First-principles data

SrS, (110) film, about 8 Å thick, with Ca for the outermost Sr by SCAN -> IP 4.83 eV
TiP-type hafnium phosphide (P63/mmc, No. 194), neutral Hf vacancy defect, 32-atom host supercell, Hf-rich regime by PET-OMat-S (machine-learned potential) -> formation enthalpy 3.04 eV
Hg2SiO4 (Fddd, No. 70) by hybrid DFT (HSE06) -> calculated minimum direct band gap 2.928 eV
ordered Sn0.25Ge0.75Se0.5Te0.5 (Pm, No. 6) by DFT-PBEsol (remark: doubtful: the gap is so narrow that the bands may be inverted) -> mh* (harmonic average over directions) 0.130 m0
Ta2CN (P3m1, No. 156), (11-20) surface plane, film 9.7 angstroms in thickness by DFT (LDA) -> work function φ 4.10 eV
tetragonal titanium hydride, (1 0 1) surface plane, film 12.7 angstroms in thickness by DFT (LDA) -> D(E) averaged from about 0.2 eV below to about 0.2 eV above EF 0.577 states/eV per atom
dinickel boride (I4/mcm, No. 140) by optB86b-vdW -> D(E) averaged from about 0.4 eV below to about 0.4 eV above EF 0.610 states/eV per atom
CoIrRu (P3m1, No. 156), (11-20) surface plane, film 5.3 angstroms in thickness by DFT (LDA) -> D(E) averaged from about 0.2 eV below to about 0.2 eV above EF 1.438 states/eV per atom, spin polarization around the Fermi energy -5.13 %, largest atomic spin magnetic moment 1.450 μ_B
ordered Sn0.5Ge0.5S0.75Te0.25 (Pm, No. 6), freestanding sheet, 1-layer by rev-vdW-DF2 (remark: doubtful) -> IP 4.76 eV
Fe2CoNi (Pmmm), (110) surface, 8.2 Å film by DFT-PBE -> magnetic moment 1.93 Bohr magnetons per atom
tantalum carbide (P63mc, No. 186), (11-20) surface plane, film 3.4 angstroms in thickness by DFT-PBE (remark: doubtful: the average over energy may be far from the value at the Fermi level itself, and can even change the other way) -> D(E) averaged from about 0.2 eV below to about 0.2 eV above EF 0.383 states/eV per atom
zinc-blende cadmium oxide, (1 1 0) surface plane, film 3.6 angstroms in thickness by hybrid DFT (HSE06) -> electron affinity χ 4.32 eV
Sn3S5Se (Cm) by PBE+D3(BJ) -> mean atomic volume 23.1 Å³ per atom
WNbTe4 (Cm, No. 8) by rev-vdW-DF2 -> D(E) averaged from about 0.2 eV below to about 0.2 eV above EF 0.509 states/eV per atom
ordered Ga0.5Al0.5As (P2/m, No. 10), Si dopant on an As site (next to 1 Al, 1 As and 2 Ga), 1/16 substitution by DFT-PBEsol -> substitution energy 1.03 eV
ordered In0.75Ga0.25Te0.5Se0.5 (Cm, No. 8), freestanding sheet, 1-layer by PBE+D3(BJ) -> conduction-band effective mass 0.18 m0
GaAlFeMnF10 (Cm, No. 8) by SevenNet-l3i5 (machine-learned potential) -> B0 84 GPa
NaSi2N3 (Cmc21) by DFT-PBEsol -> a-axis lattice constant 9.487 Å, lattice parameter b 5.497 Å, cell length c 4.877 Å, density 3.165 g/cc, average distance from each atom to its closest neighbor 1.830 Å, mean interatomic distance between sodium and its 5 nearest neighbouring atoms 2.467 Å [experiment: a = 9.468, b = 5.502, c = 4.878 Å (293 K, powder X-ray diffraction, on the paper's own axes)]
ordered Cd0.4Zn0.6S0.6Se0.4 (R3m, No. 160) by DFT (LDA) (remark: doubtful: it includes the strain energy of another functional's geometry) -> formation enthalpy -0.72 eV/atom
Na4H3F (P4/mmm, No. 123), (1 1 0) surface plane, film 11.8 angstroms in thickness by WC (remark: doubtful: the pseudopotential, basis or grid may have caused an error) -> calculated electronic band gap 3.80 eV
Cd2CaSb2 (P-3m1, No. 164), neutral H interstitial, 30 atoms per supercell, pure elements as reference by PBE+D3(BJ) (remark: doubtful: it includes the strain energy of another functional's geometry) -> formation enthalpy 1.28 eV
4H-cadmium iodide by DFT (LDA) -> calculated minimum direct band gap 2.170 eV [experiment: smallest direct gap 3.8 eV (at an unstated temperature, by optical reflectivity, on a single crystal)]
ordered CuAl0.5Ga0.5S2 (P-3m1, No. 164), neutral F interstitial, calculated in a cell of 32 atoms by PBE+D3(BJ) -> total spin moment ms of the cell 1 μ_B, largest atomic spin magnetic moment 0.198 μ_B
platinum disulfide (P-3m1, No. 164), freestanding sheet, 1-layer by optB88-vdW -> calculated electronic band gap 1.75 eV [experiment: PtS2 (1T layered, P-3m1): band gap 1.03 eV (few layers, film, 3.8 nm, 77 K, STS)]